Crystal  Symmetry  Case  Functional  Remark  Result  expt.
GeSSe  P3m1  -  MACE-MPA-0+D3(BJ) (machine-learned potential)  -  ΔEf -0.3 eV atom⁻¹  -
LaIrSi3  I4mm  -  LDA  -  density of states N(E) averaged over approximately EF ± 0.2 eV 0.312 states/eV per atom  -
Sc4In3YN8  Pm  -  r2SCAN  -  theoretical min. direct gap 1.409 eV  -
Pd3Ag  Cmmm  -  MACE-MPA-0 (machine-learned potential)  -  ΔEf 0.0 eV atom⁻¹  -
Ti3ZrO8  Pm  on the lattice of Ti3GeO8  r2SCAN  -  average nearest-neighbor distance ⟨dNN⟩ 1.858 Å; average distance from the Zr site to its 5 nearest neighbors 2.023 Å  -
ZrTiN2  P4/mmm  +0.5% biaxial strain parallel to (110)  PBE  -  density of states N(E) averaged over approximately EF ± 0.2 eV 0.413 states/eV per atom; mean Fermi speed 7.357 10⁵ m/s; E_strain 1.060 meV atom⁻¹; avg. in-plane stress (+ = tension) 2.984 GPa  -
PbO  Pmn2_1  -0.75% biaxial strain parallel to (010)  rev-vdW-DF2  -  E_strain 0.687 meV atom⁻¹; avg. in-plane stress (+ = tension) -0.566 GPa  -
MgZnTe2  P3m1  -0.8% biaxial strain in the (0001) plane  GLLB-SC  -  theoretical min. direct gap 2.286 eV  -
Hg4Zn2Se3Te3  Pm  -  PET-OMat-S (machine-learned potential)  -  lowest zone-center optical phonon frequency (negative if imaginary) 15.06 cm-1  -
SrHg  Pm-3m  with the lattice vectors of CaHg  PET-OMAD-S (machine-learned potential)  -  G_Hill 27.01 GPa; E_VRH 70.82 GPa; C11 84.16 GPa; C12 51.56 GPa; C44 37.89 GPa; νH 0.311  -
HfV2W3  Cmmm  -  PBE  -  density of states N(E) averaged over approximately EF ± 0.2 eV 0.948 states/eV per atom  -
Ni  -  FM  PBE  -  density of states N(E) averaged over approximately EF ± 0.4 eV 1.490 states/eV per atom; near-EF spin polarization -66.58 %; highest spin moment of any atom 0.664 μ_B; direction-averaged Drude plasma frequency 7.230 eV; product of resistivity and electron mean free path, averaged over directions 4.003 10⁻¹⁶ Ω m²  Ni (Fm-3m): ordered moment = 0.62 μB (for Ni, neutron scattering), plasma energy = 4.9 eV, product of resistivity and mean free path = 18.3 10⁻¹⁶ Ω m² (film, 295 K, by Fuchs' model, Fuchs-Sondheimer fit of resistivity against thickness)
Fe2PtNi  P2/m  -  LDA  -  net magnetic moment μ 1.6 μ_B/atom  -
AlB2-type TaB2  -  +1.5% biaxial strain parallel to (0001)  PET-OMat-S (machine-learned potential)  -  E_strain 6.982 meV atom⁻¹; avg. in-plane stress (+ = tension) 7.819 GPa  -
Cs2HgBiF6  Fm-3m  at 1 GPa  PBEsol  -  DOS(EF) 0.340 states/eV per atom  -
GaAlPSb  Pmm2  -  PBEsol  -  G_Hill 37.14 GPa; E_VRH 93.83 GPa; νH 0.263; empirical Vickers hardness estimate 5.608 GPa; polycrystalline longitudinal elastic wave velocity vl 5.211 km/s  -
TaWO4  I-4m2  -  PBEsol  -  incompressibility 225 GPa  -
TaNb3VN5  Cm  -  PBEsol  -  V/N 10 A^3/atom  -
GeSi3C6  R3m  -  GFN1-xTB (tight binding)  -  theoretical E_gap 0.0 eV  -
LiNbO3  Pna21  -  PBEsol  -  V/N 11 A^3/atom  LiNbO3 (R3c): volume = 10.62 Å³/atom (diffraction)
Ru2SiO  P-6m2  -  LDA  -  density of states N(E) averaged over approximately EF ± 0.2 eV 0.955 states/eV per atom  -
NaLaTa2O6  P4/mmm  (110)-plane biaxial strain: +2%, cell clamped out of plane  PBEsol  -  average nearest-neighbor distance ⟨dNN⟩ 2.181 Å; shortest Na nearest-neighbour distance 2.832 Å; longest Na bond length in the first coordination shell 2.956 Å  -
MgSiO3  Cm  -  TPSS  -  theoretical min. direct gap 1.864 eV  MgSiO3 (enstatite, Pbca): band gap = 8.8 eV (300 K, normal-incidence specular reflectance)
Cs3TaNb2O9  P4mm  -  LDA  -  V/N 17 A^3/atom  -
CuAu-ordered InGaP2  P-4m2  -  PBE0  -  theoretical min. direct gap 2.149 eV  InGaP2 (alloy, F-43m): band gap = 1.9 eV (295 K)
PtSeTe  P3m1  at 0.5 GPa  r2SCAN+rVV10  without LO-TO splitting  top zone-centre optical mode 194 cm-1  -
Se  C2/m  at 6 GPa  PBE  doubtful: the k-mesh, or the interpolation on it, may be too coarse  density of states N(E) averaged over approximately EF ± 0.2 eV 0.096 states/eV per atom  -
HfZrW2Cr2  Imm2  -  PBEsol  -  density of states N(E) averaged over approximately EF ± 0.2 eV 0.539 states/eV per atom  -
HfMn6Ge4Si2  P6/mmm  -  PBE  -  highest spin moment of any atom 2.000 μ_B  -
β-Zr2N2S  -  +1.5% uniaxial strain parallel to [1-100]  LDA  -  lowest zone-center optical phonon frequency (negative if imaginary) 73.79 cm-1; ε∞ (isotropic average) 9.805; zero-frequency electronic refractive index (directional average) 3.131  -
wurtzite AlSb  -  +0.5% biaxial strain parallel to (11-20)  PBEsol  doubtful  εs 13  unstrained AlSb (F-43m): static permittivity = 11.5
NbMoN2  P-3m1  P-3m1 order with 25% unlike pairs  PBE  -  a-axis lattice constant 2.896 Å; lattice constant c 5.758 Å; calculated density 8.610 g cm⁻³; average nearest-neighbor distance ⟨dNN⟩ 2.197 Å  -